Simulation summary

According to PBEsol, BeFeNi2 (space group P4/mmm) (remark: doubtful: it includes the strain energy of another functional's geometry) has an E_form of -0.25 eV/atom.
According to PBEsol, the GeSi2N4(010) surface (space group P2_1/m) (7.4 Å thick layer) has a CBM depth below vacuum of 4.89 eV.
According to HSE06@PBE, tungstenite (WS2) (space group P6_3/mmc) has a theoretical minimum direct energy gap of 2.326 eV. Experimentally, it has a smallest direct gap of 1.98 eV (300 K, A exciton transition energy, exciton binding not added).
According to r2SCAN, the 3R-CuGaO2(11-20) surface (8.9 Å thick layer) has a theoretical band gap of 0.98 eV. Experiment gives bulk CuGaO2 (R-3m) a band gap of 2.55 eV (powder, optical absorption).
At the HSE06 level, B1 NaI shows a theoretical width of the largest electronic gap close to E_F of 4.782 eV and a theoretical energy separation between the highest filled and lowest empty states of 4.782 eV. When NaI (Fm-3m) is measured, the band gap is 5.8 eV.
At the PBE level, the V2FePd(110) surface (space group P4/mmm) (5.7 Å thick layer) (remark: doubtful) shows a theoretical band gap of 0.00 eV.
According to r2SCAN+D3(BJ), ZnTiAs2S8 (space group C2) (remark: doubtful) has an effective mass of electrons of 1.03 m₀.
According to PBE, the (100) surface of TaNbP2 (space group Imm2) (10.0 Å film) has a WF of 4.03 eV.